Simulation summary

InAlP6O18 (P1, No. 1) was studied in MACE-MPA-0 (machine-learned potential), where its atomic volume equals 13.1 Å^3/atom. Within DFT-PBE, In2Ga2PAs2Sb (Pm) is found to have an atomic volume of 27.9 Å^3/atom. PtGe4 (P4/nbm, No. 125) was studied in DFT-PBEsol, where its atomic volume equals 17.6 Å^3/atom. Mg2Si2AsP3 (C2) was studied in DFT-PBEsol, where its atomic volume equals 21.3 Å^3/atom. α-LiAlO2 (R-3m) was studied in DFT-PBE, where its atomic volume equals 8.3 Å^3/atom. In experiments on LiAlO2 (P41212), the volume is 10.52 Å³/atom (diffraction). Hg3S2Te (P3m1, No. 156) was studied in Stillinger-Weber (force field), where its atomic volume equals 27.6 Å^3/atom. ordered SnS1.5Se0.5 (Imm2, No. 44) was studied in PET-OMat-S (machine-learned potential), where its atomic volume equals 25.1 Å^3/atom. Cs2SnPbBr6 (P4/mmm) was studied in DFT-PBEsol, where its atomic volume equals 39.4 Å^3/atom. Within DFT (LDA), HgSnS2 (R3m, No. 160) is found to have an atomic volume of 24.4 Å^3/atom. Within SevenNet-0 (machine-learned potential), Ag2S (Cmcm, No. 63) is found to have an atomic volume of 22.1 Å^3/atom. Experiment gives Ag2S (P21/c) a volume of 18.90 Å³/atom (diffraction). Ta2O5 (Cmmm) was studied in PET-OMAD-S (machine-learned potential), where its atomic volume equals 13.8 Å^3/atom. Measurements on Ta2O5 (Pmmm) find a volume of 12.73 Å³/atom (diffraction). Within DFT-PBEsol, GaInNAs (P3m1, No. 156) is found to have an atomic volume of 18.8 Å^3/atom.